| compound | symmetry | system | functional | remark | result | measured |
|---|---|---|---|---|---|---|
| Au3NbSe3Te | R3m | - | HISS | - | calculated lowest direct bandgap 2.317 eV | - |
| cubic VWTiRu | #216 | - | GGA-PBEsol | without LO-TO splitting | highest Γ-point phonon frequency 303 cm-1 | - |
| hexagonal strontium monotelluride | #194 | - | GGA-PBEsol | without LO-TO splitting | highest Γ-point phonon frequency 164 cm-1 | - |
| CdSnP2 | I-42d | on the lattice of ZnSnP2 | HSE | - | calculated lowest direct bandgap 1.872 eV | unstrained CdSnP2 (I-42d): band gap 1.17 eV |
| double perovskite Ba2ZnMoO6 | - | - | DFT-LDA | - | volume 12.7 A^3/atom | - |
| rhombohedral MgCd2Zn2O5 | #160 | - | r²SCAN | without LO-TO splitting | highest Γ-point phonon frequency 629 cm-1 | - |
| BeMg2O3 | Imm2 | - | r²SCAN | - | density ρ 2.917 g/cm³; mean nearest-neighbor separation 1.767 Å; cell length a 3.040 Å; unit-cell parameter b 9.155 Å; lattice parameter c 4.321 Å; average distance from the Mg site to its 4 nearest neighbors 1.955 Å | - |
| hexagonal Ru3Ni | #187 | - | r2SCAN+rVV10 | - | resistivity–mean free path product in the basal plane 5.326 10⁻¹⁶ Ω m²; (ρλ)_c 7.982 10⁻¹⁶ Ω m² | - |
| trigonal ordered Ga0.625Sc0.375N | #156 | constrained to the Ga5Al3N8 lattice | r²SCAN | - | minimum optical phonon frequency ω_min at the Γ point (imaginary modes negative) 26.39 cm-1; average high-frequency dielectric constant 5.651; mean long-wavelength refractive index 2.377; birefringence (ne − no) -0.011 | - |
| orthorhombic PtNiGeSi | #26 | - | r²SCAN | - | electron-phonon resistivity at 300 K 17.4 μΩ cm | - |
| CrB-type YGe | - | - | MS-B86bl | - | volume 22.7 A^3/atom | - |
| rhombohedral PbHgZn2S4 | #160 | - | DD-RSH-CAM+SOC | - | calculated lowest direct bandgap 2.035 eV | - |
| trigonal Ga6P3As2Sb | #156 | - | HSE | - | electron effective mass 0.18 m₀ | - |
| tetragonal Sn2CuIn | #123 | - | GGA-PBEsol | - | N(E) within ~0.2 eV of EF 0.433 states/eV per atom; ⟨vF⟩ 10.65 10⁵ m/s; VRH shear modulus G 5.06 GPa; Young's modulus E in the Hill approximation 14.77 GPa; C11 67.45 GPa; C12 65.87 GPa | - |
| monoclinic SnPtS2Te2 | #10 | under uniaxial strain of -1.2% in the [100] direction | rVV10 | doubtful: it relaxed to a cell whose proportions differ from the given one's by over 8% | minimum optical phonon frequency ω_min at the Γ point (imaginary modes negative) 69.60 cm-1 | - |
| tetragonal HfTa2N | #129 | under an applied pressure of 6 GPa | r²SCAN | - | volume change -2.524 % | - |
| zinc-blende HgSe | F-43m | -1% biaxial strain in the (111) plane | PET-OMat-S (machine-learned potential) | - | elastic strain energy 1.530 meV per atom; average in-plane stress (σxx + σyy)/2 (tensile > 0) -0.797 GPa | - |
| orthorhombic Al4NP3 | #38 | - | HSE | - | calculated lowest direct bandgap 0.354 eV | - |
| L12 titanium trialuminide | #221 | under uniaxial strain of -0.5% in the [110] direction | HSE | without LO-TO splitting | highest Γ-point phonon frequency 357 cm-1 | - |
| cubic RhNiCu2 | #225 | constrained to the RhNiZn2 lattice | HSE | - | total magnetic moment per atom 0.39 Bohr magnetons per atom | - |
| orthorhombic ordered PtSe0.5S0.5 | #69 | under uniaxial strain of -2.25% in the [100] direction | PET-OMAD-S (machine-learned potential) | - | volume 19.5 A^3/atom | - |
| tetragonal CdHgZn2Te4 | #82 | - | GGA-PBEsol | - | calculated lowest direct bandgap 0.493 eV | - |
| cubic TiPtSi | #216 | - | PET-OMAD-S (machine-learned potential) | - | θD from elastic constants 359.9 K | - |
| monoclinic Mg3Te2S | #9 | - | r2SCAN+D4 | - | average high-frequency dielectric constant 4.699; mean long-wavelength refractive index 2.168 | - |
| rhombohedral Y2AsTe | #166 | - | DFT-LDA | - | ΔEf -1.65 eV per atom | - |
| tetragonal Ta5Re | #123 | - | DFT-LDA | - | calculated Eg 0.00 eV | - |
| rhombohedral KRhSe2 | #166 | - | GGA-PBEsol | - | ΔEf -0.73 eV per atom | - |
| delafossite silver aluminum oxide | #166 | +4.5% shear deformation between [0001] and [11-20] | GGA-PBEsol | - | elastic strain energy 1.418 meV per atom; shear stress τ 0.927 GPa | - |
| tetragonal SrZnGeS4 | #82 | - | PET-OMat-S+D3(BJ) (machine-learned potential) | - | VRH shear modulus G 20.59 GPa; Young's modulus E in the Hill approximation 52.13 GPa; C11 67.66 GPa; C12 24.87 GPa; C13 25.55 GPa; C33 50.13 GPa | - |
| tetragonal Ta2RuNiSn2 | #122 | - | GGA-PBEsol | - | θD from elastic constants 329.1 K | - |
| tetragonal PdPt5Fe2 | #139 | - | GGA-PBEsol | not the ground state | minimum optical phonon frequency ω_min at the Γ point (imaginary modes negative) 56.79 cm-1 | - |
| monoclinic NaLi3Sr2O4 | #8 | - | r²SCAN | - | average high-frequency dielectric constant 3.144; mean long-wavelength refractive index 1.773 | - |